Within SevenNet-l3i5 (machine-learned potential), Zr2As [I4/mmm] is found to have a V/N of 19.9 Å³ per atom.

Within vdW-DF3-opt2, AlRu2B2 [P4/mbm] is found to have a V/N of 10.3 Å³ per atom.

Within optB86b-vdW, CsYCdI6 [P312] (remark: doubtful: it relaxed to a cell whose proportions differ from the given one's by over 8%) is found to have a V/N of 47.4 Å³ per atom.

CsLaSe2 [P-3m1] was studied in DFT-PBEsol, where its V/N equals 35.3 Å³ per atom.

Ir3Rh [P4/mmm] was studied in DFT (LDA), where its V/N equals 13.7 Å³ per atom.

CuIn4Ni2 [I4/mmm] was studied in SevenNet-l3i5 (machine-learned potential), where its V/N equals 18.0 Å³ per atom.

Ag3KNa2PSb [R3m] was studied in DFT-HSE06, where its V/N equals 25.8 Å³ per atom.

BaPtSn2 [R-3m] was studied in GAM, where its V/N equals 30.1 Å³ per atom.

Within GFN1-xTB (tight binding), As3Ga7P3Sb [R3m] is found to have a V/N of 24.0 Å³ per atom.

AuBiSn [P3m1] was studied in DFT (LDA), where its V/N equals 25.4 Å³ per atom.

ordered SrGa1.5Al0.5 [P-6m2] was studied in DFT-r2SCAN, where its V/N equals 26.2 Å³ per atom.

NaO4Se [P-1] was studied in HISS, where its V/N equals 14.3 Å³ per atom.

Ni5Sc [F-43m] (biaxial ε∥ = +0.8%, (111) plane) was studied in DFT (LDA), where its V/N equals 11.6 Å³ per atom. Measurements on unstrained Ni5Sc (P6/mmm) find a volume of 12.34 Å³/atom (diffraction).

Within DFT-PBEsol, InZn [Pmmn] is found to have a V/N of 20.3 Å³ per atom.

MgNiP [P6_3/mmc] was studied in DFT-PBEsol, where its V/N equals 14.7 Å³ per atom.

Within MACE-MPA-0+D3(BJ) (machine-learned potential), MgSc2Se4 [I-42m] is found to have a V/N of 27.8 Å³ per atom.